DFT results

When w-boron nitride (P6₃mc, No. 186) is calculated with DFT-PBE, the average volume per atom is 6.0 Å3/atom. In experiments on BN (F-43m), the volume is 5.91 Å³/atom (diffraction).

When ordered Sn₀.₂₅Ge₀.₂₅Si₀.₅O₂ (Pm, No. 6) (+0.75% biaxial strain in the (001) plane) is calculated with DFT-PBEsol, the maximum distance from Si to its first-shell neighbors is 1.866 angstrom and the ε_zz (z normal to the (001) plane) is -0.796 %.

We ran PBE+D3(BJ) on WMoS2Se2 (P-6m2) (-3% biaxial strain in the (0001) plane) and found that its average volume per atom is 17.6 Å3/atom.

When intermetallic Ni₂Cu₅ (R-3m, No. 166) is calculated with DFT (LDA), the average volume per atom is 10.6 Å3/atom.

When YGa2 (P6/mmm) (+3% uniaxial strain along [0001]) is calculated with MACE-MPA-0 (machine-learned potential) (remark: without LO-TO splitting), the highest optical phonon frequency at Γ is 262 cm⁻¹.

When YGa2AlN4 (Pm) is calculated with DFT-PBE, the calculated VBM–CBM gap is 1.21 eV.

When HfSSe (P3m1, No. 156) (at 0.5 GPa) is calculated with optB88-vdW, the calculated VBM–CBM gap is 0.56 eV.

When GeC (Pm) (-0.5% uniaxial strain along [100]) is calculated with DFT-PBE, the average volume per atom is 12.6 Å3/atom.

We ran DFT-PBE on calcium sulfate (F-43m, No. 216) and found that its heat of formation is -2.09 eV/atom. Experimentally, CaSO4 (anhydrous, Cmcm) has a formation enthalpy of -1432.7 kJ/mol (298 K).

We ran RPBE on ordered Si₀.₅Ge₀.₅ (R-3m, No. 166) and found that its calculated lowest direct band-gap energy E_dir is 0.902 eV.

When ordered PtS₀.₇₅Se₁.₂₅ (P3m1, No. 156) is calculated with rev-vdW-DF2, the unit-cell parameter a is 3.708 angstrom, the c is 19.80 angstrom, the calculated density is 8.956 g cm⁻³, the mean nearest-neighbour distance is 2.481 angstrom, the shortest Se nearest-neighbour distance is 2.509 angstrom and the maximum distance from Se to its first-shell neighbors is 2.523 angstrom.

When SrSc₂NbO₆ (strontium scandium niobium oxide) (Pmc2₁, No. 26) is calculated with MACE-MPA-0 (machine-learned potential), the heat of formation is -3.15 eV/atom.